1. CdZnSSe (space group R3m), ε_biax = +1% in the (0001) plane, all other strains zero: HSE06@PBE calculated bandgap energy 1.51 eV [experiment: Cd0.5Zn0.5S0.5Se0.5 (wurtzite, P63mc): band gap 2.43 eV (film, 300 K, optical transmission)]
2. WReO6 (space group Fm-3m): PBE atomic volume 13.9 Å3/atom
3. InBPAs (space group Pmm2): PBEsol D_calc 5.133 g cm⁻³, mean nearest-neighbour (NN) spacing 2.196 Å, a-axis length 3.582 Å, unit-cell parameter b 3.694 Å, lattice parameter c 5.661 Å, mean B-site bond distance (CN = 4) 2.113 Å
4. zincblende SiGe, (110) in-plane biaxial strain of +0.8%: Tersoff (force field) min. optical phonon freq. at Γ (imag. as negative) 437.3 cm-1
5. Pb2CGe (space group P-4m2): PBE+D3 calculated bandgap energy 0.00 eV
6. LiFeN (space group P63mc), uniaxially strained by +0.75% along [0001]: vdW-DF-C09 (remark: without LO-TO splitting) highest-frequency Γ mode without LO–TO splitting 727 cm-1
7. CrP (space group P63/mmc): r2SCAN (remark: doubtful: a missing or small moment may come from starting with too little spin, or none) atomic volume 12.2 Å3/atom [experiment: CrP (Pnma): volume 12.47 Å³/atom (diffraction)]
8. alpha-NiS, (0001) in-plane biaxial strain of -1.2%: PET-OMat-S (machine-learned potential) min. optical phonon freq. at Γ (imag. as negative) 111.4 cm-1